DFT results

crystal & space group & system & theory & remark & VBM depth below vacuum [eV] & measured \\
\hline
(110) aluminium nitride surface & No. 216 & d_slab = 15.5 Å & PBE & - & 5.61 & AlN (P63mc): ionisation energy = 9.5 eV (air-exposed epitaxial film, unchanged after sputter and anneal, synchrotron ARUPS) \\
(001) rutile hafnium dioxide surface & - & d_slab = 8.0 Å & revTPSS & - & 5.17 & - \\
(11-20) Pb1 S1 Sn1 Te1 surface & No. 160 & d_slab = 6.6 Å & PBE0@PBE & - & 5.03 & - \\
(101) Ba1 Cl4 Sr1 surface & No. 123 & d_slab = 8.2 Å & PBEsol+D3 & - & 6.90 & - \\
3R-molybdenum(IV) sulfide & - & sheet, 4-layer stack & PBEsol & doubtful & 5.10 & MoS2 (2H monolayer, P63/mmc): ionisation energy = 6.02 eV (monolayer, UPS) \\
In2 S1 Te1 & - & sheet & PBEsol & doubtful & 5.87 & - \\
Bi1 Sb1 Se1 Te2 & - & sheet & vdW-DF2 & - & 5.32 & - \\
sodium bisulfide & - & (100) film, around 11 Å in thickness, indices relative to the ordered structure's axes, outermost Na exchanged for Ag & LDA+SOC & - & 5.87 & - \\
K2SnTe3 & Cmce & (001) surface, 13.3 Å film & PBE & - & 5.24 & - \\
(100) monoclinic GaAlO3 surface & - & d_slab = 5.8 Å & PBEsol & - & 6.86 & - \\
RbLiF2 & C2/c & (001) surface, 3.9 Å film & PBE & - & 6.05 & - \\
α-stannous oxide & - & sheet, 4-layer stack & rev-vdW-DF2 & - & 4.45 & SnO (P4/nmm): ionisation energy = 4.65 eV (film, p-type, measured in air, photoelectron spectroscopy in air) \\
S1 Se1 W1 & No. 44 & sheet, 1 monolayer & revTPSS & - & 5.40 & - \\
(11-20) Al1 Ga2 N3 surface & No. 156 & d_slab = 4.8 Å & WC & - & 5.37 & - \\
Mo3SSe3Te2 & - & neutral Se vacancy (site 2 of 3) in a sheet, 27-atom cell & HSE06@PBE & doubtful & 5.35 & - \\
(11-20) lithium selenogallate surface & No. 160 & d_slab = 4.1 Å & MS2 & - & 6.52 & - \\
Se1 Te1 W1 & No. 164 & sheet, 4-layer stack & HSE06@PBE & - & 4.33 & - \\
Bi1 Sb3 Te6 & No. 6 & sheet, 2-layer stack & RPBE+D3 & - & 4.70 & - \\
(010) O4 Si1 Sn1 surface & No. 14 & d_slab = 4.6 Å & PBEsol+D3 & - & 7.92 & - \\
(001) cadmium(II) oxide surface & No. 136 & d_slab = 3.6 Å & r2SCAN+rVV10 & - & 6.17 & - \\
(100) Ba5 P4 surface & No. 62 & d_slab = 8.3 Å & r2SCAN & - & 2.10 & - \\
Mo1 Te4 W1 & - & sheet & PBE & - & 4.12 & - \\
(010) Al1 Ga1 In2 P4 surface & No. 8 & d_slab = 8.0 Å & r2SCAN & - & 5.65 & - \\
(11-20) As1 In2 P1 surface & No. 156 & d_slab = 8.4 Å & HSE06@PBE & - & 5.58 & - \\